We ran r2SCAN on cadmium selenide [C2, monoclinic] and found that its volume is 25.4 Å³/atom. In experiments on CdSe (P63mc), the volume is 28.05 Å³/atom (diffraction).

We ran N12 on a neutral iron vacancy defect (next to 6 Co and 2 Ni) in Fe4Co3Ni [Pmmm, orthorhombic] (32-atom host supercell, chemical potentials taken from the elemental phases) (remark: doubtful: it includes the strain energy of another functional's geometry) and found that its formation enthalpy is 1.83 eV.

We ran GW (G0W0 from PBEsol) on the (010) surface of NaLiTe [Pnma] (4.6 Å film) and found that its computed minimum direct band gap is 3.949 eV.

When CsAlTe2(100) surface [I4/mcm, tetragonal] (film thickness 4.5 Å) is calculated with MGGAC, the computed band gap E_g is 3.32 eV.

When substitutional indium on the lead site in Na2Pb2S3 [P-1, triclinic] (1 in every 10 substituted) is calculated with r2SCAN, the energy of substitution is 0.70 eV.

When Ca2RuPt3Si4 [P-4m2, tetragonal] is calculated with HSE06, the electronic density of states near the Fermi level (within about 0.4 eV) is 0.299 states/eV per atom.

When BaMgAg2In [I-4m2] is calculated with HISS, the computed band gap E_g is 0.00 eV.

When Mn2Ga5 [P4/mbm, tetragonal] is calculated with r2SCAN, the volume is 14.9 Å³/atom. Experimentally, it has a volume of 15.19 Å³/atom (293 K, diffraction).

When substitutional germanium on the silicon site in Ni6BSi2 [P31m, trigonal] (1 in every 6 substituted) is calculated with optB88-vdW (remark: doubtful: it includes the strain energy of another functional's geometry), the energy of substitution is 0.63 eV.

We ran r2SCAN on Sc4Pt3Ga(11-20) surface [R-3m, rhombohedral] (film thickness 9.3 Å) and found that its electronic density of states near the Fermi level (within about 0.2 eV) is 0.647 states/eV per atom.

We ran PBEsol+U on Ni substituting for Al (site 1 of 2) in SrAl4O7 [C2/c] (1 in 8) and found that its net spin magnetisation per cell is 3 μ_B and its largest on-site spin moment is 2.122 μ_B.

When Co4Al5Si(010) surface [C2/m, monoclinic] (film thickness 4.0 Å) is calculated with r2SCAN, the surface energy γ is 2.00 J/m2.

When InGa2N2As [P3m1, trigonal] is calculated with HSE06, the computed band gap E_g is 0.00 eV.

When Pd3Ni7 [C2/m, monoclinic] is calculated with PBEsol, the magnetic moment per atom is 0.57 μB/atom.

We ran r2SCAN+D3(BJ)-ATM on a neutral tungsten vacancy defect in Ti3WAl2 [P4/mmm, tetragonal] (24 atoms per supercell) and found that its electronic density of states near the Fermi level (within about 0.4 eV) is 0.750 states/eV per atom.

When RbScO2(110) surface [I-42d, tetragonal] (film thickness 8.4 Å) is calculated with PBEsol, the surface energy γ is 0.99 J/m2.

When a neutral platinum vacancy defect in BaPt2As2 [I4/mmm, tetragonal] (25-atom host supercell, chemical potentials taken from the elemental phases) is calculated with BEEF-vdW (remark: doubtful: it includes the strain energy of another functional's geometry), the formation enthalpy is 1.26 eV.

When a neutral silicon vacancy defect (site 1 of 2) in Y8Si5As [I-4, tetragonal] (28-atom host supercell, chemical potentials taken from the elemental phases) is calculated with PBEsol, the formation enthalpy is 2.62 eV.

We ran optB88-vdW on substitutional aluminum on the tin site (10-fold site) in Pt2Sn3 [P6_3/mmc, hexagonal] (Al doping level: 4.17%) and found that its electronic density of states near the Fermi level (within about 0.4 eV) is 0.328 states/eV per atom.

When Zr2N2O(001) surface [C2/m, monoclinic] (film thickness 12.2 Å) is calculated with r2SCAN+D3(BJ)-ATM, the surface energy γ is 1.10 J/m2.

When Co3Rh2PtNi2 [Cm, monoclinic] is calculated with HSE06 (remark: doubtful: it includes the strain energy of another functional's geometry), the mixing energy relative to Co5PtNi2 and Rh5PtNi2 in the Cm structure is -55.09 meV per atom.

We ran PBEsol on In7P2As2Sb3 [R3m, rhombohedral] and found that its B_0 is 51 GPa.

We ran HSE06 on a film with its surfaces parallel to the (11-20) planes of K2CuCoH6 (film thickness ~11 Å, plane indexed on the ordered lattice, F replacing the outermost H atoms) and found that its conduction band minimum below the vacuum level is 3.05 eV.

When CaMg2Cu2 [I4/mmm, tetragonal] is calculated with r2SCAN, the a-axis lattice constant is 4.196 Å and the cell length c is 11.61 Å.

We ran PBEsol on substitutional gallium on the phosphorus site (site 2 of 2) in orthorhombic cadmium diphosphide (1 in every 16 substituted) and found that its energy of substitution is 1.27 eV.

We ran SOGGA on Te substituting for Se (site 2 of 2) in Y8GaP3Se4 [R-3m] (1 in 8) and found that its electronic density of states near the Fermi level (within about 0.4 eV) is 0.315 states/eV per atom.

We ran PBEsol on Ga3As2Sb(10-10) surface [P31m, trigonal] (film thickness 18.5 Å) and found that its conduction band minimum below the vacuum level is 4.16 eV.

When BaAu2Sn [P6_3/mmc, hexagonal] is calculated with PBEsol, the electronic density of states near the Fermi level (within about 0.4 eV) is 0.501 states/eV per atom.

We ran r2SCAN+rVV10 on the (001) surface of MnSe2O5 [C2/c] (10.2 Å film) and found that its computed band gap E_g is 2.29 eV.

We ran LDA on TiNi4P2(001) surface [P4_2/mnm, tetragonal] (film thickness 8.8 Å) and found that its electronic density of states near the Fermi level (within about 0.2 eV) is 0.871 states/eV per atom.

We ran rVV10 on MoVS3Se [Pmm2] and found that its electronic density of states near the Fermi level (within about 0.4 eV) is 0.584 states/eV per atom.

We ran r2SCAN on a neutral barium vacancy defect (14-fold site) in Ba4BiTeO [P2_1/m, monoclinic] (28-atom host supercell, chemical potentials taken from the elemental phases) and found that its formation enthalpy is -0.16 eV.